According to HSEsol, Lu2ZrO5 [Cmcm] has a volume of 15 Å³ per atom.

At the r2SCANh level, tetragonal Cd8PbGe7P16 [I-4] shows a volume of 23 Å³ per atom.

According to r2SCAN+rVV10, monoclinic ZnBe2S3 [Cc] has a volume of 16 Å³ per atom.

At the DFT-r2SCAN level, trigonal Hf12Ti36C25 [P-31m] (treated as non-magnetic) shows a volume of 14 Å³ per atom.

According to DFT-HSE06, cubic PbHfO3 [Pm-3m] has a volume of 14 Å³ per atom. In experiments on PbHfO3 (Pbam), the volume is 13.97 Å³/atom (diffraction).

According to DFT-r2SCAN, trigonal Hf3NbMn8 [P3m1] has a volume of 16 Å³ per atom.

At the DFT-r2SCAN level, monoclinic Bi4Mn3ScO12 [C2] shows a volume of 13 Å³ per atom.

According to DFT-r2SCAN, orthorhombic Ni5Pt6Ge [Immm] has a volume of 13 Å³ per atom.

According to r2SCAN+U, orthorhombic MnFeNb4O12 [P2_12_12] has a volume of 12 Å³ per atom.

At the DFT (LDA) level, rhombohedral Bi3Te4 [R-3m] shows a volume of 32 Å³ per atom.

At the DFT-r2SCAN level, monoclinic BaW2O6 [C2/m] shows a volume of 15 Å³ per atom.

According to r2SCAN+rVV10, wolframite-type ScNbO4 has a volume of 12 Å³ per atom.

According to DFT-HSE06, monoclinic Bi2Ti4O11 [C2/m] has a volume of 12 Å³ per atom. Experiment gives it a volume of 12.24 Å³/atom (diffraction).

At the DFT-r2SCAN level, orthorhombic Ca2ZnN [Cmcm] shows a volume of 20 Å³ per atom.

According to DFT-r2SCAN, orthorhombic La6InSi2 [Immm] has a volume of 32 Å³ per atom.

According to DFT-r2SCAN, Hf2Mn3Ir [R-3m] has a volume of 16 Å³ per atom.

According to r2SCAN+rVV10, In2BiSb [I-42d] has a volume of 36 Å³ per atom.

According to DFT-r2SCAN, trigonal LaRhTeO6 [P-31c] has a volume of 14 Å³ per atom.

At the DFT-r2SCAN level, tetragonal CuIn3P2Te2 [P-4m2] shows a volume of 28 Å³ per atom.

At the DFT-r2SCAN level, Ti3C2 [P-3m1] shows a volume of 12 Å³ per atom.

According to DFT-r2SCAN, orthorhombic ZrTaN3 [Ibca] has a volume of 12 Å³ per atom.

According to DFT-HSE06, tetragonal MgNiO2 [P4/mmm] has a volume of 9 Å³ per atom.

According to optB86b-vdW, monoclinic Al16BAs15S48 [Cm] has a volume of 22 Å³ per atom.

At the DFT-r2SCAN level, cubic Hf15VO32 [Im-3m] shows a volume of 11 Å³ per atom.